Calculated properties

PW91 predicts that cubic BaSnO3 [Pm-3m] (started as Pm-3m) has a calculated smallest direct gap of 1.292 eV. In experiments on it, the smallest direct gap is 3.1 eV (cubic perovskite, single crystal, optical transmission).